Computed values

PET-OMat-S (machine-learned potential) predicts that wurtzite AlSb (uniaxial [0001] strain of -2.25%, laterally clamped) (remark: without LO-TO splitting) has a highest optical phonon frequency at Γ of 321 cm^-1. Measurements on unstrained AlSb (F-43m) find a highest zone-centre phonon of 319 cm⁻¹ (infrared reststrahlen reflectivity).

GFN1-xTB (tight binding) predicts that gamma-CuBr (F-43m) (+2% uniaxial strain along [111]) (remark: without LO-TO splitting) has a highest optical phonon frequency at Γ of 168 cm^-1. In the lab, unstrained CuBr (F-43m) shows a highest zone-centre phonon of 135 cm⁻¹ (77 K, inelastic neutron scattering).

DFT (PBEsol) gives CoPt (Pm-3m) (on the lattice of CoFe) (remark: without LO-TO splitting) a highest optical phonon frequency at Γ of 306 cm^-1.

Stillinger-Weber (force field) gives ordered CdSe$_{0.4}$Te$_{0.6}$ (I-4m2) (remark: without LO-TO splitting) a highest optical phonon frequency at Γ of 240 cm^-1.

DFT (LDA) predicts that L12 ScGa$_3$ (remark: without LO-TO splitting) has a highest optical phonon frequency at Γ of 262 cm^-1.

PET-OMat-S (machine-learned potential) gives ordered Ba$_{0.5}$Ca$_{0.5}$Sb$_2$ (Pm) (remark: without LO-TO splitting) a highest optical phonon frequency at Γ of 172 cm^-1.

DFT (PBEsol) predicts that Hg2SSe (P3m1) (remark: without LO-TO splitting) has a highest optical phonon frequency at Γ of 243 cm^-1.

DFT (PBE) gives ordered AlP$_{0.5}$As$_{0.25}$Sb$_{0.25}$ (P-42m) (remark: without LO-TO splitting) a highest optical phonon frequency at Γ of 390 cm^-1.

DFT (PBE) gives PbSrHfSnO6 (Pmmm) (remark: without LO-TO splitting) a highest optical phonon frequency at Γ of 777 cm^-1.

DFT (PBE) gives wurtzite BN (remark: without LO-TO splitting) a highest optical phonon frequency at Γ of 1110 cm^-1. Experiment gives BN (hexagonal, AA' stacking, P63/mmc) a highest zone-centre phonon of 1366 cm⁻¹ (Raman spectroscopy).

revPBE+D3(BJ) predicts that AuIn (P4/mmm) (+3% uniaxial strain along [001], other dimensions held) (remark: without LO-TO splitting) has a highest optical phonon frequency at Γ of 100 cm^-1.

DFT (PBE) gives ScTaO$_4$ (Cmmm) (remark: without LO-TO splitting) a highest optical phonon frequency at Γ of 792 cm^-1.

MACE-MPA-0 (machine-learned potential) predicts that ordered Sn$_{0.5}$Si$_{0.5}$O$_2$ (P-3m1) (remark: without LO-TO splitting) has a highest optical phonon frequency at Γ of 1087 cm^-1.

PET-OMat-S (machine-learned potential) gives FePt$_4$Ni$_3$ (P4mm) (remark: without LO-TO splitting) a highest optical phonon frequency at Γ of 236 cm^-1.

PET-OMAD-S+D3(BJ) (machine-learned potential) predicts that ordered Cd$_{0.5}$Zn$_{0.5}$S (P3m1) (remark: without LO-TO splitting) has a highest optical phonon frequency at Γ of 337 cm^-1.

DFT (PBEsol) predicts that hexagonal GaP (remark: without LO-TO splitting) has a highest optical phonon frequency at Γ of 366 cm^-1. In the lab, GaP (zincblende, F-43m) shows a highest zone-centre phonon of 365 cm⁻¹ (quoted experimental phonon frequency).